DFT (PBEsol) predicts that antiperovskite potassium auride oxide has an atomic volume of 28 Å³/atom. Experiment gives it a volume of 28.78 Å³/atom (diffraction).
DFT (PBEsol) gives gamma-silver monoiodide an atomic volume of 34 Å³/atom. As measured, it has a volume of 34.31 Å³/atom (diffraction).
DFT (PBEsol) predicts that InB3P4 in P-4m2 has a Debye characteristic temperature from elastic data of 621.5 K.
DFT (PBEsol) gives elemental potassium in Im-3m (under 1 GPa pressure) a λ_ep of 0.060 and an average distance an electron travels between collisions at room temperature of 96.02 nm. Experimentally, K (Im-3m) at ambient pressure has an electron–phonon coupling constant of 0.13 (recommended thermodynamic lambda).